Calculated properties

formula, symmetry, functional, bulk modulus [GPa], measured
NaY₂S₃, P6₃/mmc, r2SCAN, 60, -
Ti₄VB₄C₃, P3̄m1, r2SCAN, 263, -
Sc₂BO, Cmcm, r2SCAN, 156, -
ZrW₂O₈, P3̄m1, r2SCAN, 32, "ZrW2O8 (alpha, cubic, P213): bulk modulus 75.5 GPa (single crystal, 300 K, pulse-echo ultrasound)"